Calculated properties

| crystal | space group | system | theory | remark | result | experimental value |
|---|---|---|---|---|---|---|
| Y₃Sc₄InN₈ | Pm | neutral antisite Y on the Sc sublattice (YSc) (site 3 of 4), 32-atom host supercell, chemical potentials taken from the elemental phases | DFT-PBE | - | defect formation energy 0.43 eV | - |
| InAs (indium arsenide) | P3m1 | - | DFT-PBEsol | - | cell parameter a 4.298 Å; unit-cell parameter c 7.069 Å | - |
| C15 ZrZn2 | Fd-3m | Nb substituting for Zr, 1 in 8 | rev-vdW-DF2 | doubtful: it includes the strain energy of another functional's geometry | substitutional energy 0.51 eV | - |
| NiSi2 | Fm-3m | (110) surface, 9.6 Å film | DFT-PBE | - | average nearest-neighbour interatomic distance 2.323 Å; slab thickness d between the centres of the outermost atoms 7.779 Å; shortest interatomic distance d_min 2.282 Å | - |
| AcH₂ (actinium dihydride) | Fm3̄m | neutral vacancy on the Ac sublattice (VAc), 48-atom simulation cell | optB88-vdW | - | mean density of states in a window of roughly ±0.4 eV centred on E_F 0.285 states/eV per atom | - |
| ZrSnS₄ | P2/m | freestanding sheet, 1 monolayer | DFT (LDA) | - | electron affinity (EA) 6.57 eV | - |
| ordered PbSe₀.₇₅Te₀.₂₅ | C2/m | - | revPBE | doubtful: it includes the strain energy of another functional's geometry | formation enthalpy -0.52 eV/atom | - |
| 24R-silicon carbide | R3m | Si-site In (InSi) (site 7 of 8), 4.17% In substitution | DFT-PBE | doubtful | calculated largest energy gap near the Fermi level 1.571 eV | undoped SiC (24R, R3m): band gap = 2.73 eV |
| ordered AlP₀.₇₅As₀.₂₅ | P4̄m2 | P-site C (CP) (site 2 of 2), (001)-oriented, in-plane biaxial strain of +1.5%, 1 of 12 sites doped | BLYP | - | calculated largest energy gap near the Fermi level 1.460 eV; calculated E_gap (HOMO-LUMO) 0.000 eV | - |
| PtGe₂ (platinum digermanide) | Pnnm | (010) surface, 9.3 Å thin film | DFT-PBEsol | - | average nearest-neighbour interatomic distance 2.477 Å; slab thickness d between the centres of the outermost atoms 7.801 Å; shortest interatomic distance d_min 2.442 Å | - |
| NaLiBa₂Pd₂H₆ | P3̄m1 | - | DFT-r2SCAN | - | harmonic mean of the directional hole effective masses 0.633 m_e | - |
| GaBN₂ | P3m1 | (112̄0) surface, 7.2 Å thin film | DFT-r2SCAN | - | specific surface energy 0.69 J m-2 | - |
| Ru₂CoAl₃ | Cmmm | neutral vacancy on the Al sublattice (VAl) (14-fold site), 24-atom host supercell, chemical potentials taken from the elemental phases | MACE-MPA-0 (machine-learned potential) | - | defect formation energy 3.82 eV | - |
| Au₂CuSn | P4mm | - | DFT-r2SCAN | - | calculated bandgap energy 0.00 eV | - |
| TiSnSe4 | P2/m | sheet, 2 layers | DFT (LDA) | - | mean density of states in a window of roughly ±0.2 eV centred on E_F 0.242 states/eV per atom | - |
| HfSiO₄ (hafnium silicate) | Cmmm | (010) surface, 9.8 Å thin film | DFT-PBEsol | - | specific surface energy 1.54 J m-2 | - |
| SrAl₄ | I4/mmm | - | DFT-r2SCAN | - | atomic volume 22.1 Å^3/atom | - |
| Pd₃B | Pnma | - | PET-MAD-S 1.6 (machine-learned potential) | - | formation enthalpy -0.27 eV/atom | - |
| NbVO₅ | Cm | (010) surface, 3.7 Å thin film | SCAN | doubtful: it includes the strain energy of another functional's geometry | specific surface energy 0.60 J m-2 | - |
| PtGe₄ | P4/nbm | - | AM05 | doubtful: it includes the strain energy of another functional's geometry | formation enthalpy -0.15 eV/atom | - |
| CSi₅ | P6̄m2 | neutral antisite Si on the C sublattice (SiC), 36-atom simulation cell | LAK | - | mean density of states in a window of roughly ±0.4 eV centred on E_F 0.049 states/eV per atom | - |
| RbAsF₆ (rubidium hexafluoroarsenate) | R3̄ | (112̄0) surface, 7.6 Å thin film | DFT-PBEsol | - | ionisation energy 9.47 eV | - |
| CaCu₂O₃ | Pmmn | - | LDA+U | - | mean density of states in a window of roughly ±0.4 eV centred on E_F 0.262 states/eV per atom | - |
| GaAlO₃ | R3c | - | DFT-PBEsol | - | calculated bandgap energy 3.87 eV | GaAlO3 (alloy, R-3c): band gap = 6.45 eV (film, XPS energy-loss onset) |
| IrPtSi₂ | P2₁/m | - | DFT-PBEsol | - | mean density of states in a window of roughly ±0.2 eV centred on E_F 0.131 states/eV per atom | - |
| MnFe₂Ni₃ | Pmmm | - | DFT-PBEsol | - | formation enthalpy -0.01 eV/atom | - |
| Ca₃Hg₃As₂P | P6̄2m | - | PET-OMAD-S (machine-learned potential) | - | highest phonon frequency at q = 0 for the cell used in the calculation 252.4 cm-1 | - |
| Al₃NO₃ | R3̄m | neutral vacancy on the N sublattice (VN), 56-atom host supercell, chemical potentials taken from the elemental phases | DFT-PBEsol | - | defect formation energy 6.10 eV | - |
| rutile-type zirconia | - | (100) surface, 12.3 Å thin film | PW91 | - | ionisation energy 7.59 eV | - |
| Fe₂PtNi₉ | P3̄m1 | (0001) surface, 18.6 Å thin film | DFT-PBE | - | specific surface energy 2.10 J m-2 | - |
| Zr₃SiO₈ | Cmmm | Zr-site Bi (BiZr) (site 2 of 2), 1 out of 6 | mBJ | - | net spin magnetization integrated over the cell 0.933 μB; maximum spin magnetic moment on a single atom 0.142 μB | - |
| TiAuAg2 | P4/mmm | (110) surface, 9.5 Å film | DFT-PBE | - | electron work function 4.20 eV | - |